Calculated properties

With DFT (PBEsol), we obtain for Sn$_{3}$SiO$_{8}$ (Immm) a static k value of 14.7. Experimentally, unstrained RbCl (Fm-3m) has a static permittivity of 4.91 (298 K, at 5 kHz). With DFT (PBEsol), we obtain for CsCl-type RbCl (-0.5% biaxial strain in the (110) plane) a static k value of 7.5. Experiment gives unstrained AlNbO4 (C2/m) a static permittivity of 12 (ceramic, at microwave frequency). Calculations on AlNbO4 (Pbcn) (+2.4% biaxial strain in the (001) plane) with r²SCAN+D3(BJ)-ATM yield a static k value of 100.3. Measurements on unstrained ZnS (phase not stated) find a static permittivity of 8.7 (polycrystal, 298 K, DC). With DFT (PBE), we obtain for wurtzite ZnS (+1.5% uniaxial strain along [1-100]) a static k value of 9.3. In experiments on SnO2 (cassiterite, P42/mnm), the static permittivity is 14 (natural mineral grains). With DFT (PBEsol), we obtain for SnO$_{2}$ (P3$_{2}$21) a static k value of 8.5. Calculations on Al$_{2}$PAs (R3m) (+3% biaxial strain in the (0001) plane) with DFT (PBEsol) yield a static k value of 11.5. In experiments on C (Fd-3m), the static permittivity is 5.5 (diamond, undoped). Calculations on cubic diamond (C) with DFT (PBEsol) yield a static k value of 5.8. With DFT (PBEsol), we obtain for half-Heusler BiCoZr (-0.75% uniaxial strain along [110]) a static k value of 29.1. With DFT (PBEsol), we obtain for Mg2C (Fm-3m) (-2.4% uniaxial strain along [001]) a static k value of 15.9. Calculations on Zn$_{2}$SSe (P-4m2) (+2.4% uniaxial strain along [001], other dimensions held) with DFT (PBE) yield a static k value of 10.5. With DFT (PBE), we obtain for dolomite-type CdMgC$_{2}$O$_{6}$ (R-3) (+5.4% shear strain between [1-100] and [0001]) a static k value of 8.6. Calculations on Cu$_{2}$CsBr$_{3}$ (Cmcm) (at 2 GPa) with DFT (PBEsol) yield a static k value of 7.7. With DFT (PBEsol), we obtain for Rb$_{2}$Se (Fm-3m) (on the lattice of Rb2S) a static k value of 5.4. In experiments on unstrained TiO2 (anatase, I41/amd), the static permittivity is 31. Calculations on anatase TiO$_{2}$ (I4$_{1}$/amd) (+1.2% biaxial strain in the (001) plane) with DFT (PBE) (remark: doubtful) yield a static k value of 88.3. In the lab, SrF2 (Fm-3m) shows a static permittivity of 6.48. Calculations on cubic SrF$_{2}$ with DFT (PBE) yield a static k value of 7.8. Calculations on ZnMg$_{2}$O$_{3}$ (P-3m1) (+2% biaxial strain in the (0001) plane) with revPBE+U+D4 yield a static k value of 9.0. Measurements on SiC (phase not stated) find a static permittivity of 10 (at high frequency). With DFT (PBEsol), we obtain for 2H-SiC (P63mc) a static k value of 10.6. As measured, unstrained AlAs (zincblende, F-43m) has a static permittivity of 10.1 (298 K). With DFT (PBEsol), we obtain for zinc-blende AlAs (F-43m) (-3% biaxial strain in the (110) plane) a static k value of 11.3. With DFT (PBEsol), we obtain for GaB$_{2}$N$_{2}$P (P3m1) (remark: doubtful) a static k value of 11.3. Calculations on ScInN$_{2}$ (P3m1) with DFT-LDA (remark: doubtful) yield a static k value of 14.3. Calculations on AlBN$_{2}$ (Cm) (+1% biaxial strain in the (001) plane, other dimensions held) with DFT (PBE) yield a static k value of 11.2. Calculations on chalcopyrite CuBS$_{2}$ (-1.2% biaxial strain in the (001) plane) with DFT (PBEsol) yield a static k value of 9.7. In the lab, Si3N4 (phase not stated) at ambient pressure shows a static permittivity of 7.4. Calculations on willemite-II Si$_{3}$N$_{4}$ (at 4 GPa) with DFT (PBEsol) yield a static k value of 9.5. As measured, PbZr0.5Ti0.5O3 (tetragonal perovskite, mainly c-axis oriented, slight rhombohedral content, P4mm) has a static permittivity of 250 (film, along c, 300 K, LCR meter). With DFT (PBEsol), we obtain for Pb2ZrTiO6 (P4mm) a static k value of 133.9. Calculations on TaScO$_{4}$ (Cmmm) (-1% biaxial strain in the (100) plane) with DFT (PBEsol) yield a static k value of 50.0. Calculations on Cd$_{2}$CaP$_{2}$ (P-3m1) (+1.6% uniaxial strain along [11-20], other dimensions held) with DFT (PBEsol) (remark: doubtful) yield a static k value of 23.0. With DFT (PBEsol), we obtain for Ruddlesden-Popper PbBa$_{2}$O$_{4}$ a static k value of 30.6. Calculations on YKS$_{2}$ (R-3m) (+3% uniaxial strain along [1-100]) with DFT (PBE) yield a static k value of 13.0. Calculations on MoWS$_{4}$ (P-6m2) with PBE+D3(BJ) yield a static k value of 12.3. In experiments on HfO2 (phase not stated), the static permittivity is 25 (298 K). Calculations on t-HfO$_{2}$ with DFT (PBEsol) yield a static k value of 61.4. Measurements on NaI (Fm-3m) find a static permittivity of 7.28 (298 K). Calculations on NaI (P63/mmc) with PBE+D3(BJ) yield a static k value of 5.1. With PBE+D3(BJ), we obtain for CdTeMoO$_{6}$ (P-42$_{1}$m) a static k value of 23.3.